{"compound": "La2CdSiO6", "space_group": "R-3, rhombohedral", "method": "sX-LDA", "computed smallest direct gap [eV]": 5.706}
{"compound": "Rb4SSe", "space_group": "R-3m", "system": "on the lattice of K4SSe", "method": "EV93", "computed smallest direct gap [eV]": 3.160}
{"compound": "PbPdTi", "space_group": "F-43m, cubic", "method": "GLLB-SC", "computed smallest direct gap [eV]": 1.200}
{"compound": "Bi2Ca2Sr2S", "space_group": "I4/mmm, tetragonal", "system": "-4.5% axial strain in the [001] direction", "method": "DFT-HSE06", "computed smallest direct gap [eV]": 1.024, "energy relative to the unstrained cell [meV/atom]": 19.72, "uniaxial stress, positive in tension [GPa]": -4.351}
{"compound": "Sc5InN6", "space_group": "Pmmm", "method": "DFT-HSE06", "computed smallest direct gap [eV]": 1.492}
{"compound": "columbite TiO2", "system": "-1.2% axial strain in the [010] direction", "method": "DFT-HSE06", "computed smallest direct gap [eV]": 4.260, "experiment": "unstrained TiO2 (anatase, I41/amd): smallest direct gap = 3.5 eV"}
{"compound": "SrMgS2", "space_group": "P4/mmm", "system": "on the lattice of CaMgS2", "method": "DFT-r2SCAN", "computed smallest direct gap [eV]": 2.764}
{"compound": "Ga5ScN6", "space_group": "P3m1, trigonal", "method": "TM", "computed smallest direct gap [eV]": 1.962}
{"compound": "Sn2HfS6", "space_group": "R-3, rhombohedral", "method": "RS-DDH", "computed smallest direct gap [eV]": 1.980}
{"compound": "Cu2SiS2Se", "space_group": "Imm2, orthorhombic", "method": "MN12-SX", "computed smallest direct gap [eV]": 1.460}
{"compound": "scheelite-type LuVO4", "space_group": "I41/a", "system": "-2.4% biaxial strain in the (110) plane", "method": "MS2", "computed smallest direct gap [eV]": 2.713, "experiment": "unstrained LuVO4 (I41/amd): band gap = 3.79 eV (normal-incidence reflectance maximum)"}
{"compound": "HfBaSe3", "space_group": "R-3c, rhombohedral", "method": "DFT-HSE06", "computed smallest direct gap [eV]": 1.484}
{"compound": "Ba2H3Br", "space_group": "P-3m1, trigonal", "system": "[11-20]–[1-100] shear strain: +4.5%", "method": "PBE0", "computed smallest direct gap [eV]": 4.074}
{"compound": "rock-salt SrO", "space_group": "Fm-3m", "system": "+1.6% biaxial strain in the (001) plane", "method": "DFT-HSE06", "computed smallest direct gap [eV]": 4.865, "experiment": "unstrained SrO (NaCl type, Fm-3m): smallest direct gap = 5.79 eV (single crystal, 2 K, direct gap at X point)"}
{"compound": "β-MoSi2", "space_group": "P6222, hexagonal", "system": "biaxially strained by +1.2% in the (10-10) plane", "method": "B1WC", "computed smallest direct gap [eV]": 1.298}
{"compound": "Be4Si3CN8", "space_group": "C2, monoclinic", "system": "-2.4% axial strain in the [001] direction", "method": "WC", "computed smallest direct gap [eV]": 3.528}